First-principles data

DFT-r2SCAN gives C16 RhZr2 ((001)-plane biaxial strain: -2.25%, cell clamped out of plane) (remark: without LO-TO splitting) a highest-frequency Γ mode without LO–TO splitting of 212 cm⁻¹.

GFN1-xTB (tight binding) predicts that orthorhombic SnSi7 [Pmm2] (keeping the GeSi7 lattice) (remark: without LO-TO splitting) has a highest-frequency Γ mode without LO–TO splitting of 492 cm⁻¹.

DFT-r2SCAN gives cubic K3Sb [Fm-3m] (under an applied pressure of 4 GPa) (remark: without LO-TO splitting) a highest-frequency Γ mode without LO–TO splitting of 146 cm⁻¹.

PBE+rVV10L gives SnPb3Se4 [Pm-3m] (remark: without LO-TO splitting) a highest-frequency Γ mode without LO–TO splitting of 97 cm⁻¹.

MACE-MPA-0+D3(BJ) (machine-learned potential) gives trigonal SnSi4C5 [P3m1] (remark: without LO-TO splitting) a highest-frequency Γ mode without LO–TO splitting of 847 cm⁻¹.

PET-MAD-S 1.6 (machine-learned potential) gives GeSi3O8 [Cmmm] (+1.5% biaxial strain in the (010) plane) (remark: without LO-TO splitting) a highest-frequency Γ mode without LO–TO splitting of 891 cm⁻¹.

DFT-PBE gives alpha-quartz SiO2 (biaxially strained by -0.8% in the (0001) plane) (remark: without LO-TO splitting) a highest-frequency Γ mode without LO–TO splitting of 1135 cm⁻¹. When unstrained SiO2 (P3221) is measured, the highest zone-centre phonon is 1157 cm⁻¹ (1.5 K, infrared reflectivity fit).

PET-MAD-S 1.6 (machine-learned potential) gives tetragonal Ti2HfN3 [I4/mmm] (remark: without LO-TO splitting) a highest-frequency Γ mode without LO–TO splitting of 577 cm⁻¹.

DFT-PBEsol gives orthorhombic SnZnY [Imma] (remark: without LO-TO splitting) a highest-frequency Γ mode without LO–TO splitting of 250 cm⁻¹.

DFT-PBE predicts that trigonal GaInSb2 [P3m1] (ε_[1-100] = +1.5%, uniaxial) (remark: without LO-TO splitting) has a highest-frequency Γ mode without LO–TO splitting of 193 cm⁻¹.

PBE+D3 gives hexagonal In2SeS [P-6m2] (remark: without LO-TO splitting) a highest-frequency Γ mode without LO–TO splitting of 270 cm⁻¹.

SevenNet-0 (machine-learned potential) gives tetragonal Ge3Si [P-4m2] (remark: without LO-TO splitting) a highest-frequency Γ mode without LO–TO splitting of 321 cm⁻¹.

PET-OMat-S+D3(BJ) (machine-learned potential) predicts that trigonal Ga3InTe4 [P3m1] (remark: without LO-TO splitting) has a highest-frequency Γ mode without LO–TO splitting of 273 cm⁻¹.

PET-OMat-S (machine-learned potential) predicts that cubic SrSnO3 [Pm-3m] (at 5 GPa) (remark: without LO-TO splitting) has a highest-frequency Γ mode without LO–TO splitting of 701 cm⁻¹.

DFT-PBEsol gives Fe3Sn [Fm-3m] (remark: without LO-TO splitting) a highest-frequency Γ mode without LO–TO splitting of 256 cm⁻¹.

DFT-PBEsol predicts that tetragonal HgMg2SeTe2 [I-4m2] ((001)-plane biaxial strain: +3.6%, cell clamped out of plane) (remark: without LO-TO splitting) has a highest-frequency Γ mode without LO–TO splitting of 247 cm⁻¹.